crystal, space group, system, theory, result, measured
CrZr5Sb2, No. 140, -, PBE, lattice parameter along the a axis 11.13 Å; c lattice constant 5.552 Å, -
WMoO2S2, P-6m2, -1% biaxial strain in the (0001) plane, PBE+D3(BJ), lattice parameter along the a axis 2.939 Å; c lattice constant 11.28 Å; crystallographic density D_x 7.396 g/cc; average distance from each atom to its closest neighbor 2.224 Å; shortest S–neighbor distance in the first coordination shell 2.373 Å; maximum first-shell S–neighbour separation r_max 2.373 Å, -
Sn2Si3Ge5, No. 5, under uniaxial strain of -1% in the [100] direction, PBEsol, lattice parameter along the a axis 12.69 Å; b 5.780 Å; c lattice constant 9.016 Å; crystallographic density D_x 4.806 g/cc; average distance from each atom to its closest neighbor 2.441 Å; shortest Sn–neighbor distance in the first coordination shell 2.612 Å, -
Hg2Cd2SeTe3, No. 6, -, PBEsol, lattice parameter along the a axis 7.840 Å; b 4.540 Å; c lattice constant 7.852 Å; crystallographic density D_x 6.852 g/cc; average distance from each atom to its closest neighbor 2.732 Å; conventional unit cell angle β 109.4 deg, -
AlGaO3, No. 8, under uniaxial strain of +2% in the [010] direction, PBE, lattice parameter along the a axis 12.10 Å; b 3.072 Å; c lattice constant 5.777 Å; crystallographic density D_x 4.611 g/cc; average distance from each atom to its closest neighbor 1.845 Å; shortest O–neighbor distance in the first coordination shell 1.790 Å, -
orthorhombic MoGe2, -, "biaxial ε_∥ = -1.5%, (001) plane", PBEsol, lattice parameter along the a axis 6.227 Å; b 3.383 Å; c lattice constant 8.622 Å; crystallographic density D_x 8.820 g/cc; average distance from each atom to its closest neighbor 2.562 Å; shortest Mo–neighbor distance in the first coordination shell 2.569 Å, "MoGe2 (Pnma): a = 6.343, b = 3.451, c = 8.582 Å (diffraction, on the paper's own axes); unstrained MoGe2 (β, MoSi2 type, I4/mmm): density = 8.91 g/cm³ (X-ray)"
Zr3Hf3N4O6, No. 8, -, r2SCAN, lattice parameter along the a axis 10.51 Å; b 4.040 Å; c lattice constant 10.58 Å; crystallographic density D_x 7.107 g/cc; average distance from each atom to its closest neighbor 2.075 Å; conventional unit cell angle β 90.04 deg, -
Ti3ZrSi3Ge, No. 6, -, PBEsol, lattice parameter along the a axis 5.078 Å; b 3.684 Å; c lattice constant 6.639 Å; crystallographic density D_x 5.237 g/cc; average distance from each atom to its closest neighbor 2.523 Å; conventional unit cell angle β 90.61 deg, -
AsAlO3, No. 160, at p = 3 GPa, PBE, lattice parameter along the a axis 5.325 Å; c lattice constant 6.930 Å; crystallographic density D_x 4.388 g/cc; average distance from each atom to its closest neighbor 1.851 Å; shortest O–neighbor distance in the first coordination shell 1.848 Å; maximum first-shell O–neighbour separation r_max 2.044 Å, -
SnHf3O8, No. 38, under uniaxial strain of +0.75% in the [001] direction, PBE, lattice parameter along the a axis 3.569 Å; b 7.230 Å; c lattice constant 10.70 Å; crystallographic density D_x 9.405 g/cc; average distance from each atom to its closest neighbor 2.047 Å; shortest Sn–neighbor distance in the first coordination shell 2.047 Å, -
Fe2Pt3Ni3, C2/m, -, PBE, lattice parameter along the a axis 17.40 Å; b 2.696 Å; c lattice constant 4.502 Å; crystallographic density D_x 13.78 g/cc; average distance from each atom to its closest neighbor 2.572 Å; conventional unit cell angle β 95.12 deg, -
SnReS2Se2, P3m1, -2% biaxial strain in the (0001) plane, r2SCAN+D3(BJ), lattice parameter along the a axis 3.419 Å; c lattice constant 24.72 Å; crystallographic density D_x 6.995 g/cc; average distance from each atom to its closest neighbor 2.531 Å; shortest S–neighbor distance in the first coordination shell 2.405 Å; maximum first-shell S–neighbour separation r_max 2.550 Å, -
Pb2TiNbO6, P4/mmm, -, PBEsol, lattice parameter along the a axis 3.984 Å; c lattice constant 7.962 Å; crystallographic density D_x 8.554 g/cc; average distance from each atom to its closest neighbor 2.131 Å, -
Zr3HfO8, No. 115, "biaxial ε_∥ = -2.4%, (001) plane", PBEsol, lattice parameter along the a axis 3.494 Å; c lattice constant 10.46 Å; crystallographic density D_x 7.545 g/cc; average distance from each atom to its closest neighbor 2.048 Å; shortest Zr–neighbor distance in the first coordination shell 2.049 Å; maximum first-shell Zr–neighbour separation r_max 2.051 Å, -
C, No. 227, at p = 1.5 GPa, LDA, lattice parameter along the a axis 3.528 Å; crystallographic density D_x 3.634 g/cc; average distance from each atom to its closest neighbor 1.528 Å, "C (diamond, Fd-3m) at ambient pressure: a = 3.564 Å (293 K), density = 3.52 g/cm³ (300 K)"
Al5Cu3AuAg, No. 8, "biaxial ε_∥ = -2%, (100) plane", PBE, lattice parameter along the a axis 12.39 Å; b 4.100 Å; c lattice constant 7.211 Å; crystallographic density D_x 6.873 g/cc; average distance from each atom to its closest neighbor 2.492 Å; shortest Al–neighbor distance in the first coordination shell 2.409 Å, -